At the HSE06 level, D022 NbAl₃ in I4/mmm, tetragonal (-2.4% (110) biaxial strain) shows a theoretical bandgap energy of 0.00 eV. Experiment gives unstrained NbAl3 (phase not stated) a band gap of 0 eV (metallic, no gap).
At the WC level, tetragonal MgIn₂Se₄ in I4̄2m, tetragonal shows a theoretical bandgap energy of 0.97 eV.
According to LDA, rhombohedral Mn₃Co₄Zn in R3̄m, rhombohedral has a theoretical bandgap energy of 0.00 eV.
At the LDA level, orthorhombic Y₂ZnAl in Imm2, orthorhombic shows a theoretical bandgap energy of 0.00 eV.
At the DSH level, InGaZnO4 in R3m shows a theoretical bandgap energy of 4.34 eV. Experimentally, InGaZnO4 (R-3m) has a band gap of 3.5 eV (single crystal).
At the PBEsol+D3(BJ) level, CuPt-ordered InAlP2 in R3m (at 6 GPa) shows a theoretical bandgap energy of 1.07 eV. Experimentally, Al0.5In0.5P (alloy, F-43m) has a smallest direct gap of 2.69 eV (film, 5 K).
According to HISS+SOC, tetragonal ScHfZr₂ in P4/mmm, tetragonal has a theoretical bandgap energy of 0.00 eV.
At the r²SCAN+D3(BJ) level, TiSe3 in Cmcm shows a theoretical bandgap energy of 0.00 eV.
At the PBEsol level, monoclinic TiHfTaGe₆ in P2, monoclinic shows a theoretical bandgap energy of 0.00 eV.
According to PBEsol, monoclinic BePb₃S₄ in C2/m, monoclinic has a theoretical bandgap energy of 0.87 eV.
At the HSE06 level, Mg2Si in Fm-3m (-2.4% uniaxial strain along [001]) shows a theoretical bandgap energy of 0.39 eV. Experimentally, unstrained Mg2Si (cubic, Fm-3m) has a band gap of 0.77 eV.
According to vdW-DF2, tetragonal Sc₃Zn₂In in P4/mmm, tetragonal has a theoretical bandgap energy of 0.00 eV.
According to HSE06, pyrite-type MgSe₂ has a theoretical bandgap energy of 2.66 eV.
At the PBEsol level, monoclinic MoRh in P2₁/m, monoclinic (with the lattice vectors of TaRh) shows a theoretical bandgap energy of 0.00 eV. Experiment gives unstrained MoRh (phase not stated) a band gap of 0 eV (a metal, no gap).
According to r²SCAN+D3(BJ), monoclinic GaTe in C2/m has a theoretical bandgap energy of 1.32 eV. As measured, it has a band gap of 1.69 eV.
According to M06-2X, tetragonal LaOBr in P4/nmm, tetragonal (P = 1.5 GPa) has a theoretical bandgap energy of 7.85 eV. In the lab, LaOBr (P4/nmm) at ambient pressure shows a band gap of 5.35 eV (powder, diffuse reflectance).
At the HSEsol level, cubic Ba₂MnTeO₆ in Fm3̄m, cubic (remark: not the ground state) shows a theoretical bandgap energy of 2.21 eV.
According to DD-RSH-CAM, monoclinic Sb₄O₂S₂TeSe in Cm, monoclinic (-1% [010] uniaxial strain) has a theoretical bandgap energy of 1.18 eV.
At the r²SCAN+SOC level, orthorhombic LuCoC₂ in Amm2, orthorhombic (+0.75% [001]/[010] shear strain) shows a theoretical bandgap energy of 0.00 eV. In experiments on unstrained LuCoC2 (Amm2), the band gap is 0 eV (a metal, no gap).
According to DD-RSH-CAM, monoclinic LaLuY₂O₆ in Pm, monoclinic (uniaxially strained by +1% along [100], zero transverse strain) has a theoretical bandgap energy of 6.64 eV.
According to rev-vdW-DF2, tetragonal ZrTaAg in P4/nmm, tetragonal has a theoretical bandgap energy of 0.00 eV.
At the DD-RSH-CAM level, monoclinic Rb₂SrCd₂S₄ in C2/m, monoclinic shows a theoretical bandgap energy of 3.62 eV.
At the PBEsol+DMFT level, tetragonal FePd in I4₁/amd, tetragonal (+0.5% (001) biaxial strain) shows a theoretical bandgap energy of 0.00 eV.
At the HSE06 level, cubic HfAuIn in F4̄3m, cubic shows a theoretical bandgap energy of 0.62 eV.